Computed values

| Crystal | Symmetry | Case | lab value | Method | Result |
|---|---|---|---|---|---|
| Ag$_2$Te$_2$S | #12 | - | - | TASK | calculated band gap 0.00 eV |
| La3CeCu2O8 | Amm2, No. 38 | under an applied pressure of 6 GPa | - | hybrid DFT (HSE06) | largest spin moment on one atom 0.042 μB |
| ZrP$_2$O$_6$H$_2$ | #164 | under biaxial strain of -1.6% in the (0001) plane | - | rev-vdW-DF2 | energy relative to the unstrained cell 4.205 meV/atom; mean in-plane stress, positive in tension -3.220 GPa |
| Ag3P11 | Cm | +1% biaxial strain in the (100) plane | unstrained Ag3P11 (Cm): volume = 20.31 Å³/atom (diffraction) | DFT (PBEsol) | volume 20.1 Å³ per atom |